compound & space group & case & functional & remark & result & experiment \\
\hline
cubic BaZrO3 & Pm-3m & started as Pm-3m & PBE & - & G_VRH 91.41 GPa; Hill Young's modulus E_H 227.6 GPa; elastic stiffness c11 288.4 GPa; elastic stiffness c12 78.87 GPa; elastic stiffness c44 83.44 GPa & shear modulus = 103 GPa, Young's modulus = 240.5 GPa (polycrystal, 96% dense, 298 K) \\
TiVGe2 & Pmmm & - & PET-MAD-S 1.6 (machine-learned potential) & - & G_VRH 48.76 GPa; Hill Young's modulus E_H 129.8 GPa; Poisson's ratio (Voigt–Reuss–Hill average) 0.331; aggregate compressional wave velocity V_P 5.358 km s⁻¹; transverse sound velocity v_t of the polycrystalline aggregate 2.695 km s⁻¹; Debye temperature Θ_D from the average sound velocity 364.1 K & - \\
zinc-blende cadmium telluride & F-43m, no. 216 & - & PBE+D3(BJ) & - & G_VRH 12.44 GPa; Hill Young's modulus E_H 33.84 GPa; elastic stiffness c11 50.10 GPa; elastic stiffness c12 35.54 GPa; elastic stiffness c44 17.81 GPa & shear modulus = 14.2 GPa, Young's modulus = 37 GPa (zincblende), C11 = 53.8 GPa (zinc blende, 298 K), C12 = 36.8 GPa (298 K), C44 = 20.2 GPa (at room temperature, on a single crystal) \\
wurtzite copper(I) chloride & P63mc, no. 186 & - & SevenNet-l3i5 (machine-learned potential) & - & G_VRH 9.80 GPa; Hill Young's modulus E_H 27.62 GPa; elastic stiffness c11 64.18 GPa; elastic stiffness c12 46.13 GPa; elastic stiffness c13 41.04 GPa; elastic stiffness c33 71.44 GPa & CuCl (F-43m): shear modulus = 8.9 GPa, Young's modulus = 24.8 GPa \\
monoclinic ZrSSe & P2/m, no. 10 & - & PBE+D3(BJ) & - & G_VRH 26.90 GPa; Hill Young's modulus E_H 65.15 GPa & - \\
CdO & Fm-3m & - & WC & - & G_VRH 51.44 GPa; Hill Young's modulus E_H 137.6 GPa; Poisson's ratio (Voigt–Reuss–Hill average) 0.338; aggregate compressional wave velocity V_P 5.069 km s⁻¹; transverse sound velocity v_t of the polycrystalline aggregate 2.507 km s⁻¹; Debye temperature Θ_D from the average sound velocity 356.1 K & Debye temperature = 415 K (cubic) \\
orthorhombic TiCoNi2Al2 & Amm2, no. 38 & - & EAM (force field) & doubtful: it relaxed to a cell whose proportions differ from the given one's by over 8% & G_VRH 35.49 GPa; Hill Young's modulus E_H 93.45 GPa; Poisson's ratio (Voigt–Reuss–Hill average) 0.316; aggregate compressional wave velocity V_P 4.894 km s⁻¹; transverse sound velocity v_t of the polycrystalline aggregate 2.536 km s⁻¹; Debye temperature Θ_D from the average sound velocity 351.1 K & - \\
CdZnSSe & R3m & - & MACE-MPA-0+D3(BJ) (machine-learned potential) & - & G_VRH 18.39 GPa; Hill Young's modulus E_H 50.02 GPa; elastic stiffness c11 88.99 GPa; elastic stiffness c12 45.90 GPa; elastic stiffness c13 40.12 GPa; elastic stiffness c33 107.0 GPa & - \\
PdTe2 & Pa-3 & - & PET-OMat-S (machine-learned potential) & - & G_VRH 18.84 GPa; Hill Young's modulus E_H 51.58 GPa; elastic stiffness c11 95.34 GPa; elastic stiffness c12 50.38 GPa; elastic stiffness c44 16.75 GPa; Poisson's ratio (Voigt–Reuss–Hill average) 0.368 & - \\
HfZr3O8 & C222 & - & PET-OMat-S (machine-learned potential) & - & G_VRH 45.41 GPa; Hill Young's modulus E_H 125.4 GPa; Poisson's ratio (Voigt–Reuss–Hill average) 0.381; aggregate compressional wave velocity V_P 6.524 km s⁻¹; transverse sound velocity v_t of the polycrystalline aggregate 2.862 km s⁻¹; Debye temperature Θ_D from the average sound velocity 394.7 K & - \\
trigonal ordered Si0.5Ge0.5 & P3m1, no. 156 & - & r2SCAN & - & G_VRH 63.22 GPa; Hill Young's modulus E_H 152.0 GPa; elastic stiffness c11 180.6 GPa; elastic stiffness c12 45.84 GPa; elastic stiffness c13 26.92 GPa & - \\
Ba2ZrRuO6 & P4/mmm & - & SevenNet-0 (machine-learned potential) & - & G_VRH 72.98 GPa; Hill Young's modulus E_H 188.2 GPa; Poisson's ratio (Voigt–Reuss–Hill average) 0.290; aggregate compressional wave velocity V_P 6.180 km s⁻¹; transverse sound velocity v_t of the polycrystalline aggregate 3.363 km s⁻¹; Debye temperature Θ_D from the average sound velocity 458.1 K & - \\